First-principles data

| Compound | Symmetry | Case | Functional | Remark | Result | observed |
|---|---|---|---|---|---|---|
| (101̄0)-oriented Ta₂ZrC₃ surface | P3̄m1 | 11.1 Å film | GGA-PBE | - | E_vac − EF 4.41 eV | - |
| (010)-oriented GaInS₃ surface | Cm | 7.6 Å film | HSE06@PBE | - | ionization potential (IP) 6.99 eV | - |
| (001)-oriented ordered Mg₀.₈Zn₀.₂O surface | Immm | 22.4 Å film | RPBE | doubtful: it includes the strain energy of another functional's geometry | E_surf 2.17 J/m² | - |
| (010)-oriented ordered In₀.₂₅Ga₀.₂₅Al₀.₅P surface | Cm | 7.9 Å film | MACE-MPA-0 (machine-learned potential) | - | E_surf 0.69 J/m² | - |
| ordered W₀.₅Mo₀.₅Se₀.₅Te₁.₅ | P3m1 | point defect Bi_Mo, 1 in 4 | rev-vdW-DF2 | doubtful: the moment doesn't fit the electron count, so bands are partly filled on this k-mesh | theoretical width of the largest electronic gap close to EF 0.374 eV; theoretical energy of the lowest unoccupied state relative to the highest occupied state 0.000 eV | - |
| Si3GeC2 | Cc | (010) surface, 15.2 Å film | PBE+D3 | doubtful: it includes the strain energy of another functional's geometry | E_surf 1.58 J/m² | - |
| Al4SiO8 | C2/m | (001) surface, 22.1 Å film | GGA-PBEsol | - | E_surf 1.88 J/m² | - |
| Mn2P2S3Te3 | Cm | sheet, 1 layer | rev-vdW-DF2 | - | cleaving energy 0.31 J/m² | - |
| InGa2As3 | Cmc21 | (110) surface, 4.0 Å film | PBE+D3(BJ) | - | ionization potential (IP) 5.45 eV | - |
| Ta3VZr4C4N4 | P3m1 | - | SevenNet-l3i5 (machine-learned potential) | - | shear modulus (VRH average) 96.53 GPa; modulus of elasticity (Hill average) 257.6 GPa; C11 398.1 GPa; C12 173.8 GPa; C13 160.9 GPa; C33 571.8 GPa | - |
| InS | R3m | two-dimensional (2D) nanosheet, 2 layers | DFT-LDA | - | ionization potential (IP) 6.28 eV | - |
| PtSn₂SSe₅ | Cm | two-dimensional (2D) nanosheet, 2 layers | r2SCAN+D3(BJ) | doubtful | ionization potential (IP) 6.16 eV | - |
| (100)-oriented CuNaSe surface | P4/nmm | 4.0 Å film | PBE+D4 | - | electron affinity 2.71 eV | - |
| (112̄0)-oriented Sr₂OS surface | R3̄m | 5.9 Å film | PBE0@PBE | - | theoretical VBM–CBM gap 3.35 eV | - |
| (112̄0)-oriented BiAlO₃ surface | R3̄ | 7.6 Å film | r2SCAN meta-GGA | - | theoretical lowest direct band-gap energy E_dir 3.093 eV | - |
| Ag₄Gd₃Li | Im3̄m | - | PET-OMat-S (machine-learned potential) | - | E_form -0.24 eV atom⁻¹ | - |
| TiS₂ | P3̄m1 | - | DFT-LDA | - | Fermi-surface average of vF 3.549 10⁵ m/s | - |
| BiSbSe₂Te | R3m | two-dimensional (2D) nanosheet, 2 layers | HSE06@PBE | - | theoretical lowest direct band-gap energy E_dir 0.753 eV | bulk BiSbSe2Te (tetradymite solid solution, R-3m): band gap 0.3 eV (77 K, scanning tunneling spectroscopy) |
| Cr₂Nb₂CN | P2₁/m | neutral point defect Hᵢ, 24-atom cell, from the pure elements | BLYP | doubtful: it includes the strain energy of another functional's geometry | ΔEf 0.51 eV | - |
| monoclinic YLiO₂ | - | neutral point defect Li_Y, 32-atom cell | DFT-LDA | - | cell spin magnetic moment 1.98 Bohr magnetons; max. atomic spin moment ms 0.203 Bohr magnetons | - |
| Ru | - | film, in (101̄0) orientation,, about 9 Å thick, with Pt for the outermost Ru | GGA-PBE | - | near-Fermi-level density of states (DOS, window half-width ≈ 0.2 eV) 1.362 states/eV per atom | - |
| Co | - | (111) film, about 10 Å thick | revPBE | - | net magnetization 1.68 Bohr magnetons per atom | - |
| BiNa | - | film, in (110) orientation,, about 14 Å thick ({100} on the underlying cubic axes), with K for the outermost Na | GGA-PBEsol | - | average nearest-neighbour interatomic distance 3.263 angstrom; thickness between the outermost atoms 13.45 angstrom; nearest-neighbour separation between a substitutional atom and the host film 3.539 angstrom | - |
| BAs | P6̄m2 | two-dimensional (2D) nanosheet, 3 layers | rev-vdW-DF2 | - | average nearest-neighbour interatomic distance 1.946 angstrom; thickness between the outermost atoms 7.538 angstrom; mean interlayer d-spacing 3.757 angstrom | - |